DFT results

Formula & Symmetry & experiment & Theory & Result \\
\hline
La₃AgO₆ & P2/m, #10 & - & r2SCANh & calculated direct gap Eg^dir 2.38 eV; calculated band gap with SOC 2.25 eV; mass per unit volume 6.69 g/cm3; decomposition energy (negative if stable) -4 meV atom⁻¹ \\
ordered Ba₀.₅Ca₀.₅TiO₃ & P4/mmm, #123 & - & r2SCANh & calculated direct gap Eg^dir 3.32 eV; calculated band gap with SOC 3.07 eV; mass per unit volume 5.12 g/cm3; decomposition energy (negative if stable) 37 meV atom⁻¹ \\
Ga₄GeSb₂Te & I4̄, #82 & - & DFT-HSE06 & calculated direct gap Eg^dir 1.00 eV \\
ZnPdF₆ & R3̄, #148 & - & DFT-HSE06 & calculated direct gap Eg^dir 3.92 eV \\
Ag2CrO4 & Pnma & band gap 1.76 eV (orthorhombic, powder, UV-vis diffuse reflectance) & DFT-HSE06 & calculated direct gap Eg^dir 2.49 eV; calculated band gap with SOC 2.36 eV \\
Cu2ZnSiTeS3 & Pmn21 & - & DFT-HSE06 & calculated direct gap Eg^dir 1.84 eV \\
CaSb₂Te₄ & R3̄m, #166 & - & HSE06+D3 & calculated direct gap Eg^dir 0.66 eV; mass per unit volume 6.16 g/cm3; decomposition energy (negative if stable) 47 meV atom⁻¹ \\
Ruddlesden-Popper dibarium stannate & - & - & DFT-HSE06 & calculated direct gap Eg^dir 4.71 eV; calculated band gap with SOC 4.36 eV \\
Rb₂OsO₂F₄ & I4/mmm, #139 & - & DFT-HSE06 & calculated direct gap Eg^dir 3.11 eV \\
SrMgCl₄ & I4₁/a, #88 & - & DFT-HSE06 & calculated direct gap Eg^dir 6.64 eV \\
pseudowollastonite (monocalcium silicate) & C2/c, #15 & - & DFT-HSE06 & calculated direct gap Eg^dir 6.57 eV \\
La3Ga5O12 & Ia-3d & - & DFT-HSE06 & calculated direct gap Eg^dir 4.77 eV; mass per unit volume 6.28 g/cm3; decomposition energy (negative if stable) -10 meV atom⁻¹ \\